Task: estimate the r2SCAN+D3(BJ) result for orthorhombic tridymite (silicon(IV) oxide) (space group C222$_1$) (under 4.5 GPa).
Answer: volume 12.5 Å³ per atom
When SiO2 (C2221) at ambient pressure is measured, the volume is 15.08 Å³/atom (diffraction).

Task: estimate the rev-vdW-DF2 result for RbCsCaH$_4$ (space group I4mm).
Answer: volume 21.9 Å³ per atom